Simulation summary

crystal & symmetry & system & functional & remark & result & expt. \\
\hline
SiO2 & C2221 & +3.6% shear strain between [100] and [010] & DD-r²SCANH & - & calculated energy gap 10.56 eV & unstrained SiO2 (phase not stated): band gap = 9.0 eV (300 K) \\
SiGe4C & #156 & - & PET-OMat-S (machine-learned potential) & - & softest optical mode frequency at q = 0 (negative if unstable) 63.15 1/cm & - \\
Cr2Mn & #63 & -1.6% equibiaxial strain in (010) & r2SCAN & - & maximum first-shell bond length around manganese 2.797 Å; lattice strain perpendicular to the (010) planes 1.378 % & - \\
Ba2BiSbO6 & R-3 & -2% biaxial strain in the (0001) plane & r2SCAN & - & unit-cell edge length a 5.958 Å; lattice constant c 15.05 Å; ρ 7.552 g/cm3; average nearest-neighbor distance 2.170 Å; lattice strain perpendicular to the (0001) planes 2.151 % & unstrained Ba2BiSbO6 (R-3): a = 6.057, c = 14.781 Å (diffraction) \\
Cr4Ru & I4/m & - & MS-PBEl & - & mean atomic volume 11.7 Å³/atom & - \\
In2AlN3 & #164 & -2.4% biaxial strain parallel to (0001), zero out-of-plane strain & SG4 & - & strain energy 21.96 meV/atom; average in-plane stress (tensile positive) -13.64 GPa & - \\
CaAu2Te2 & P-3m1 & - & r²SCAN+D4 & doubtful: it includes the strain energy of another functional's geometry & E_form -0.68 eV atom⁻¹ & - \\
Sr3Ag2PdZn3Ga3 & Cm & - & PET-MAD-S 1.6 (machine-learned potential) & - & transverse wave speed c_T in a polycrystalline solid 1.957 km s⁻¹; Debye temperature from elastic wave velocities 227.7 K & - \\
SrCa2Te2Se & #12 & - & r2SCAN & - & m_h* (harmonic average over directions) 0.400 m₀; energy of mixing ΔE_mix (reference states: SrCa2Te3 and SrCa2Se3, both in space group P-3m1) 21.29 meV/atom & - \\
Mg2CdZnO4 & #99 & -4.5% biaxial strain parallel to (001), zero out-of-plane strain & HSE06 & - & calculated minimum direct band gap 3.880 eV & - \\
Ga2Al3O8 & C2/m & +2% biaxial strain in the (010) plane, other dimensions held & r2SCAN & - & density of electronic states g(E) within roughly 0.4 eV on either side of the Fermi level 0.411 states/eV per atom; strain energy 10.49 meV/atom; average in-plane stress (tensile positive) 8.175 GPa & - \\
Ti2ZnGa & #123 & - & HSE06 & - & bulk modulus B 122 GPa & - \\
LaYRu2Co2B4 & #21 & uniaxial [100] strain of +0.75% & PBEsol & without LO-TO splitting & highest Γ-point phonon frequency 720 1/cm & - \\
La2GaSi & #26 & - & MACE-MPA-0 (machine-learned potential) & - & mean atomic volume 26.4 Å³/atom & - \\
MgZr2O5 & #63 & - & PBEsol & - & E_form -3.28 eV atom⁻¹ & - \\
HfMoSe3Te & P3m1 & - & vdW-DF-cx & - & density of electronic states g(E) within roughly 0.2 eV on either side of the Fermi level 0.364 states/eV per atom & - \\
rock-salt AgCl & Fm-3m & +1.6% uniaxial strain along [111], other dimensions held & PBEsol+D3 & - & calculated energy gap 0.71 eV & unstrained AgCl (Fm-3m): band gap = 3.3 eV (approximate) \\
LaPt4Al3 & #166 & - & r2SCAN & without LO-TO splitting & highest Γ-point phonon frequency 348 1/cm & - \\
LaMnSbO6 & #149 & - & HSE06 & - & mean atomic volume 13.1 Å³/atom & - \\
ZrSi2C3 & #44 & - & r2SCAN & - & average electron effective mass 0.34 m₀ & - \\
Cu2AlGaTe4 & #82 & - & r²SCAN+D3(BJ) & doubtful & direction-averaged optical dielectric constant 9.939; long-wavelength index of refraction (isotropic average) 3.153 & - \\
CuAlSnSe4 & #82 & -2% equibiaxial strain in (001) & PBEsol & - & calculated minimum direct band gap 0.379 eV & - \\
ZnSn4SeTe4 & #107 & - & LDA & - & mean atomic volume 27.9 Å³/atom & - \\
CSi7 & #38 & - & PBEsol & - & transverse wave speed c_T in a polycrystalline solid 4.982 km s⁻¹; Debye temperature from elastic wave velocities 636.5 K & - \\